Computed values

SnGa2MnO6 in P-6m2 was studied in MS2, where its net moment equals 0.4 μB per atom.

Within MACE-MPA-0+D3(BJ) (machine-learned potential), ordered In0.75Ga0.25P in P-4m2 (ε_biax = +0.8% in the (001) plane) is found to have a volume of 25 Å³ per atom.

Within RPBE, ordered Hf0.5Zr0.5N in P4/mmm is found to have a density of states within about 0.2 eV of the Fermi level of 0.319 states/eV per atom and a mean Fermi velocity of 9.947 10⁵ m/s.

Within rSCAN, CoSe in P6_3/mmc (P = 6 GPa) is found to have a density of states within about 0.2 eV of the Fermi level of 0.742 states/eV per atom and a mean Fermi velocity of 3.624 10⁵ m/s.

La2O2Se in P-3m1 (+0.5% biaxial strain in the (10-10) plane) was studied in GGA-PBEsol (remark: without LO-TO splitting), where its top optical phonon equals 383 cm⁻¹.

Experimentally, unstrained ZrSrO3 (Pnma) has a volume of 13.79 Å³/atom (diffraction). ZrSrO3 in Pnma (ε_[010] = -1%, uniaxial) was studied in GGA-PBEsol, where its volume equals 14 Å³ per atom.

Within GGA-PBE, Hf4C3N in Pm-3m (ε_biax = +2.4% in the (001) plane) is found to have a density of 12.39 g/cm³, a mean distance to the nearest neighbour of 2.289 Å, a shortest distance from Hf to its first shell of neighbours of 2.289 Å, a longest distance from Hf to its first shell of neighbours of 2.365 Å and a strain normal to the (001) plane of -0.892 %.

Within PBE+D3(BJ), In2NAs in Pmn2_1 is found to have a volume of 22 Å³ per atom.

When Sn (tetragonal, I41/amd) is measured, the bulk modulus is 58 GPa (298 K). Within WC, Sn in Pm-3m is found to have a bulk modulus of 55 GPa.

Within GGA-PBEsol, CoFeB in Fmmm (+1.6% biaxial strain in (100), no Poisson relaxation) is found to have a net moment of 1.0 μB per atom.

Experiment gives WP2 (Cmc21) a volume of 14.64 Å³/atom (diffraction). orthorhombic WP2 was studied in CHGNet 0.3.0 (machine-learned potential), where its volume equals 15 Å³ per atom.

Within PET-OMAD-S (machine-learned potential), SnSi2CGe2 in Imm2 is found to have a volume of 19 Å³ per atom.